Computed values

DFT-HSE06 run on Cd4Zn3Te7 [R3m], substitutional Tl on the Cd site (site 1 of 4), on 1 of 12 sublattice sites (remark: doubtful: the moment doesn't fit the electron count, so bands are partly filled on this k-mesh) finished: calculated largest spacing between adjacent energy levels near the Fermi level = 0.750 eV, calculated energy gap between occupied and unoccupied states = 0.000 eV, total spin magnetic moment of the cell = 0.500 μ_B, maximum spin magnetic moment on a single atom = 0.097 μ_B
DFT-PBEsol run on MgSc2MnO6 [R-3], substitutional Na on the Mg site, on 1 of 4 sublattice sites finished: total spin magnetic moment of the cell = 11 μ_B, maximum spin magnetic moment on a single atom = 2.446 μ_B
PET-OMat-S+D3(BJ) (machine-learned potential) run on W5S7Se3 [Cm] (remark: without LO-TO splitting) finished: highest Γ-point phonon frequency = 418 cm⁻¹ [observed: WS1.4Se0.6 (hexagonal monolayer, P63/mmc): highest zone-centre phonon 412.1 cm⁻¹ (monolayer, 300 K, micro-Raman)]
DFT (LDA) run on CaZnGe [P-62m], (10-10) surface, 6.0 Å film finished: workfunction = 3.08 eV
PET-OMat-S (machine-learned potential) run on Ag8In (001) surface [I4/mmm], d_slab = 6.2 Å finished: E_surf = 0.79 J/m²
DFT-r2SCAN run on Mg3WO6 [R-3], substitutional Ta on the W site (site 1 of 2), on 1 of 4 sublattice sites finished: a-axis length = 8.632 Å, length of lattice vector c = 10.24 Å, ⟨dNN⟩ (dopant site, 6-fold coordination) = 1.976 Å, ΔV/V (per-atom volumes) = 1.119 %
TPSS run on rhombohedral InSe finished: calculated largest spacing between adjacent energy levels near the Fermi level = 0.537 eV, calculated energy gap between occupied and unoccupied states = 0.537 eV [observed: band gap 1.29 eV (γ)]
DFT (LDA) run on Rb2RuCl4Br2 (100) surface [I4/mmm], d_slab = 14.2 Å finished: workfunction = 5.98 eV
DFT-HSE06 run on Rb2Ag4S3 [C2/m], substitutional As on the S site (site 2 of 3), on 1 of 12 sublattice sites finished: calculated largest spacing between adjacent energy levels near the Fermi level = 0.697 eV, calculated energy gap between occupied and unoccupied states = 0.000 eV
DFT-r2SCAN run on Fe13Ge3 [Pm-3m], Ag substituting for Fe (site 2 of 4), 1 in 26 finished: density of states within about 0.4 eV of the Fermi energy = 0.736 states/eV per atom, spin polarization around the Fermi energy = -51.65 %, total spin magnetic moment of the cell = 64.26 μ_B, maximum spin magnetic moment on a single atom = 2.870 μ_B
DFT-PBEsol run on ZrV2B2 (100) surface [I4/mmm], d_slab = 8.5 Å finished: workfunction = 4.21 eV
PET-OMat-S (machine-learned potential) run on NaLiMnBr4 [I-4] finished: atomic volume = 34.0 A^3/atom
PET-OMat-S (machine-learned potential) run on CaAg2Sn (100) surface [Pmmn], d_slab = 12.2 Å finished: E_surf = 0.64 J/m²
DFT-r2SCAN run on BeAg2SnSe4 [I-4] finished: a-axis length = 5.992 Å, length of lattice vector c = 10.92 Å, theoretical density = 5.584 g/cm^3, mean NN distance = 2.387 Å, closest atom–atom distance = 2.244 Å
MACE-MPA-0 (machine-learned potential) run on MnPt3Sb8 [R-3] (remark: not the ground state) finished: atomic volume = 23.1 A^3/atom
DFT-PBEsol run on PbRu2TiO6 [R3], substitutional Bi on the Pb site, on 1 of 4 sublattice sites finished: density of states within about 0.4 eV of the Fermi energy = 0.568 states/eV per atom, spin polarization around the Fermi energy = -33.89 %, total spin magnetic moment of the cell = 6.826 μ_B, maximum spin magnetic moment on a single atom = 0.600 μ_B